Ag5CuSb2 (Pm) was studied in PBEsol, where its volume equals 18.0 Å³ per atom. Within r2SCAN, CoAuCuIn (F-43m) is found to have a density of states within about 0.2 eV of the Fermi level of 0.443 states/eV per atom, a mean Fermi velocity of 7.053 10⁵ m/s, a spin polarisation near the Fermi level of -41.96 % and a largest spin moment on one atom of 1.725 μB. Within r2SCAN, LiCr₃O₈ (Pnnm) (remark: not the ground state) is found to have a lattice constant a of 6.222 Å, a lattice constant b of 8.204 Å, a lattice constant c of 5.447 Å, a density of 3.474 g/cm³, a mean distance to the nearest neighbour of 1.690 Å and a shortest distance from Cr to its first shell of neighbours of 1.572 Å. Within PBE0, zirconium silicate (F-43m) is found to have a theoretical band gap of 7.26 eV. In the lab, ZrSiO4 (amorphous) shows a band gap of 6.0 eV. Within PBE, WTiO₄ (Pnc2) (-2.4% [100] uniaxial strain, lateral dimensions fixed) is found to have a density of states within about 0.4 eV of the Fermi level of 0.619 states/eV per atom, an energy relative to the unstrained cell of 6.491 meV/atom and a uniaxial stress, positive in tension of -8.465 GPa. Within PBEsol, Sr₂SbF (P4/mmm) is found to have a bulk modulus of 41 GPa. ZrWZn6 (P4/mmm) was studied in PET-OMat-S (machine-learned potential), where its shear modulus (Hill average) equals 68.65 GPa, its Young's modulus (Hill average) equals 173.6 GPa, its elastic constant C11 equals 187.4 GPa, its elastic constant C12 equals 88.83 GPa, its elastic constant C13 equals 90.81 GPa and its elastic constant C33 equals 188.4 GPa. indium (P6/mmm) was studied in PBE (remark: doubtful), where its volume equals 28.2 Å³ per atom. Experiment gives In (I4/mmm) a volume of 26.02 Å³/atom (diffraction). Within PBE+U, KTl₂CrO₃ (Pnma) is found to have a magnetic moment of 0.42 μB per atom. Be₂Cd₂SeTe₃ (C2) was studied in PBEsol, where its volume equals 25.8 Å³ per atom. Within MACE-MPA-0 (machine-learned potential), Mo₂NbN₃ (P-6) (uniaxially strained by -1.5% along [0001]) is found to have a volume of 11.0 Å³ per atom. Within r2SCAN, ordered Ga₀.₂₅Al₀.₇₅N (P-4m2) (biaxial ε∥ = -1.2%, (110) plane) (remark: without LO-TO splitting) is found to have a highest zone-center phonon of 845 cm⁻¹. SiGe (Cm) was studied in HSE06@PBE, where its theoretical smallest direct gap equals 1.055 eV. Within PBEsol, potassium tritelluride (Pnma) (shear strain of +3.6% between the [010] and [001] directions) is found to have a hole mass (harmonic mean over directions) of 1.134 m_e, an energy relative to the unstrained cell of 1.013 meV/atom and a shear stress of 0.246 GPa. Within PBE, RbKCl2 (P4/mmm) (+1% uniaxial strain along [100]) is found to have a volume of 35.3 Å³ per atom. Within PBEsol, ordered Sn₀.₅Si₀.₅O₂ (P2) is found to have a volume of 14.8 Å³ per atom. VTa₂NbO₈ (Pmmm) was studied in r2SCAN, where its magnetic moment equals 0.22 μB per atom. B1 magnesium telluride was studied in PBE+SOC, where its Poisson's ratio (Hill average) equals 0.229, its longitudinal speed of sound in a polycrystal equals 4.285 km/s, its transverse speed of sound in a polycrystal equals 2.542 km/s and its elastic Debye temperature equals 280.5 K. Within LDA, CdZn4Te5 (I-4m2) (-0.5% uniaxial strain along [001]) is found to have a lattice constant a of 4.307 Å, a lattice constant c of 30.39 Å, a density of 5.960 g/cm³, a mean distance to the nearest neighbour of 2.621 Å, a shortest distance from Te to its first shell of neighbours of 2.603 Å and a longest distance from Te to its first shell of neighbours of 2.755 Å. Within PBE, Mg₄HfSiO₈ (C2/m) (under an applied pressure of 4 GPa) (remark: doubtful) is found to have a hole mass (harmonic mean over directions) of 3.324 m_e. Within PBEsol, Cu2Al3 (P-3m1) (-0.8% biaxial strain in the (0001) plane) is found to have a density of states within about 0.2 eV of the Fermi level of 0.243 states/eV per atom, an energy relative to the unstrained cell of 1.600 meV/atom and a mean in-plane stress, positive in tension of -2.217 GPa. FeCo3S8 (R-3) was studied in PET-OMat-S (machine-learned potential), where its volume equals 13.7 Å³ per atom. Within PET-MAD-S 1.6 (machine-learned potential), AgGaSeTe (Cm) (uniaxially strained by -1.6% along [001]) is found to have a volume of 23.1 Å³ per atom. ZrVSi2 (R-3m) was studied in PBE, where its density equals 4.908 g/cm³, its mean distance to the nearest neighbour equals 2.519 Å, its lattice constant a equals 3.800 Å, its lattice constant c equals 16.10 Å and its mean distance from the V site to its 6 nearest neighbours equals 2.459 Å.